Computed values

| crystal | symmetry | system | functional | remark | result | experiment |
|---|---|---|---|---|---|---|
| VSe2 | P-3m1 | - | PBE+D2 | not the ground state; doubtful | net magnetic moment 0.16 μB/atom | - |
| ZrTi3Te4P2 | - | sheet | PBEsol | - | density of states within about 0.2 eV of the Fermi level 0.458 states/eV per atom | - |
| monoclinic MnMgCl2Br2 | No. 12 | - | LDA | - | formation energy -1.68 eV/atom | - |
| monoclinic AgCrMo3O8 | No. 8 | - | PBE+U | - | theoretical gap between filled and empty bands at the mesh's k-points, which can be wider than the band gap (0 if under 0.1 eV) 0.92 eV | - |
| orthorhombic Sn2GeSi | No. 25 | (001) plane strained biaxially by -1% | PET-OMat-S (machine-learned potential) | - | lowest optical phonon at the zone centre (negative if imaginary) 57.13 cm⁻¹ | - |
| Hf2GeSiO8 | I-4 | -0.8% biaxial strain in the (001) plane | PBEsol | - | volume 9.8 Å³/atom | - |
| rhombohedral Bi | - | - | MACE-MPA-0 (machine-learned potential) | - | volume 37.0 Å³/atom | volume 35.38 Å³/atom (diffraction) |
| monoclinic MnFePt | No. 8 | - | SCAN | - | net magnetic moment 0.00 μB/atom | - |
| CdSc2SnO6 | P-6m2 | at 3 GPa | r2SCAN+D3(BJ)-ATM | - | theoretical band gap 0.00 eV | - |
| LiCrOS | P3m1 | - | r2SCAN | not the ground state | net magnetic moment 0.75 μB/atom | - |
| tetragonal In2Co3Ni3C2 | No. 115 | - | LDA | - | net magnetic moment 0.05 μB/atom | - |
| hexagonal ScCo3B2 | No. 191 | - | MACE-MPA-0 (machine-learned potential) | - | formation energy -0.55 eV/atom | - |
| tetragonal Sn2HfZrO6 | No. 123 | - | PBEsol | - | lattice constant a 4.112 Å; lattice constant c 8.227 Å; density 7.200 g/cm³; mean distance to the nearest neighbour 2.220 Å | - |
| trigonal LiInSe2 | No. 156 | - | PBEsol+D3(BJ) | doubtful: the gap is so narrow that the bands may be crossed or inverted | theoretical smallest direct gap 0.053 eV | LiInSe2 (orthorhombic, Pna21): band gap 2.86 eV (direct) |
| tetragonal AgCu2AuSn2 | No. 107 | (100) plane strained biaxially by -1% | PET-MAD-S 1.6 (machine-learned potential) | - | volume 18.2 Å³/atom | - |
| trigonal In2PSb | No. 156 | - | PBEsol+D3(BJ) | doubtful | density of states within about 0.2 eV of the Fermi level 0.055 states/eV per atom | - |
| cubic Ti2Ni | No. 227 | -1.2% [001] uniaxial strain | MEAM (force field) | - | energy relative to the unstrained cell 0.849 meV/atom; uniaxial stress, positive in tension -1.496 GPa | - |
| orthorhombic Sn2HfTiO6 | No. 38 | -2.4% [001] uniaxial strain | LAK | - | mean electron effective mass 1.18 m_e | - |
| MgO | Fm-3m | - | PBEsol+SOC | - | theoretical band gap 4.66 eV | band gap 7.8 eV (rock-salt, approximate) |
| Ti2NbN3 | C2/m | -3% biaxial strain in the (001) plane | PBEsol | - | volume 9.4 Å³/atom | - |
| rhombohedral ScAlN2 | No. 160 | (10-10) plane strained biaxially by +1.5% | PBEsol | - | strain normal to the (10-10) plane -1.250 % | - |
| orthorhombic SnSiO4 | No. 20 | lattice fixed to that of GeSiO4 | r2SCAN | - | shear modulus (Hill average) 13.60 GPa; Young's modulus (Hill average) 33.56 GPa | - |
| InGaS2 | - | isolated sheet | PBE | doubtful | ionization energy 6.23 eV | - |
| tetragonal Y2Co2In | No. 127 | - | PBE | - | largest spin moment on one atom 0.630 μB | - |